Simulation summary

| crystal | space group | system | method | remark | result | measured |
|---|---|---|---|---|---|---|
| rhombohedral Mg5 Se3 Te4 Zn2 | No. 160 | - | HSE | - | computed band gap 2.3 eV | - |
| trigonal Cl6 Ge1 Mn2 | No. 162 | - | LDA | - | largest spin moment on one atom 4.246 μB; magnetocrystalline anisotropy (positive for an easy axis) 0.007 meV/atom; magnetocrystalline anisotropy per volume (positive for an easy axis) 0.051 MJ/m³; orbital moment of the most magnetic element 0.008 μB | - |
| tetragonal Mn1 Rb1 Sb1 | No. 129 | - | HSE | - | computed smallest direct gap 1.670 eV; largest spin moment on one atom 4.346 μB | ordered moment 4.22 μB (powder, for Mn, 9.9 K, neutron diffraction) |
| triclinic C₃₈H₅₂N₂Te₂ | No. 2 | - | r2SCAN+D3(BJ) | - | energy of formation -0.1 eV per atom | - |
| NaGaSi | P4/nmm | - | MACE-MPA-0 (machine-learned potential) | - | lowest optical phonon at the zone centre (negative if imaginary) 80.99 cm⁻¹ | - |
| Sc2InSe | P63/mmc | - | sX-LDA | - | computed band gap 0.0 eV | - |
| monoclinic phenyl cyanide (C₇H₅N) | No. 7 | - | r2SCAN+D3(BJ) | doubtful | hole mass (harmonic mean over directions) 5.827 m_e | - |
| AgInGa5 | P4/mmm | -1.2% biaxial strain in the (110) plane | r²SCAN | - | density of states within about 0.2 eV of the Fermi level 0.377 states/eV per atom; energy relative to the unstrained cell 0.013 meV/atom; mean in-plane stress, positive in tension -0.322 GPa | - |
| tetragonal Cu1 Np1 O1 P1 | No. 129 | - | r²SCAN | - | density of states within about 0.2 eV of the Fermi level 0.502 states/eV per atom; spin polarisation near the Fermi level 87.24 %; largest spin moment on one atom 3.207 μB | - |
| orthorhombic Ir1 Ta1 | No. 51 | - | optB86b-vdW | - | density of states within about 0.4 eV of the Fermi level 0.773 states/eV per atom | - |
| Ba3PbSn2O9 | P-3m1 | - | HSE | - | lattice constant a 5.899 Å; lattice constant c 7.229 Å; density 7.628 g/cm³; mean distance to the nearest neighbour 2.241 Å | - |
| rhombohedral ordered Hg₀.₂Cd₀.₈Se₀.₄Te₀.₆ | No. 160 | - | r²SCAN | - | volume 33 Å³ per atom | - |
| cubic lithium hexafluoroplatinate(IV) (Li₂PtF₆) | No. 225 | - | DD-RSH-CAM | - | computed band gap 8.9 eV | - |
| orthorhombic Ga1 Li2 Se4 Tl1 | No. 42 | - | HSE | doubtful: it includes the strain energy of another functional's geometry | energy relative to the I-4 order 13.33 meV/atom | - |
| rhombohedral F1 I1 N2 Sr4 | No. 166 | - | r²SCAN | doubtful | hole mass (harmonic mean over directions) 3.085 m_e | - |
| tetragonal Al6 Ca1 Pd1 | No. 123 | - | WC | - | energy of formation -0.4 eV per atom | - |
| tetragonal Ge2 Mn1 | No. 140 | - | HSE | - | density of states within about 0.4 eV of the Fermi level 0.340 states/eV per atom; spin polarisation near the Fermi level -14.89 %; largest spin moment on one atom 2.920 μB | - |
| tetragonal W2 Zr3 | No. 139 | +0.8% uniaxial strain along [001] | HSE03 | - | density of states within about 0.2 eV of the Fermi level 1.052 states/eV per atom; energy relative to the unstrained cell 0.234 meV/atom; uniaxial stress, positive in tension 0.694 GPa | - |
| Au2TiF6 | P-31m | - | LDA | - | volume 13 Å³ per atom | - |
| hexagonal nickel trialuminide (NiAl₃) | No. 194 | on the lattice of IrAl3 | HSE | - | density of states within about 0.2 eV of the Fermi level 0.359 states/eV per atom | - |
| TiAg4Cu5 | P3m1 | - | PET-OMat-S (machine-learned potential) | - | volume 15 Å³ per atom | - |
| orthorhombic Fe1 Ir1 Ni1 V1 | No. 47 | +1% biaxial strain in the (001) plane, other dimensions held | GGA-PBEsol | doubtful | net moment 0.4 μB per atom | - |
| tetragonal Cr3 V2 | No. 139 | - | WC | - | density of states within about 0.2 eV of the Fermi level 0.653 states/eV per atom | - |
| monoclinic Pb7 S1 Te6 | No. 12 | +1% biaxial strain in the (001) plane, other dimensions held | r²SCAN | - | energy relative to the unstrained cell 2.187 meV/atom; mean in-plane stress, positive in tension 1.047 GPa | - |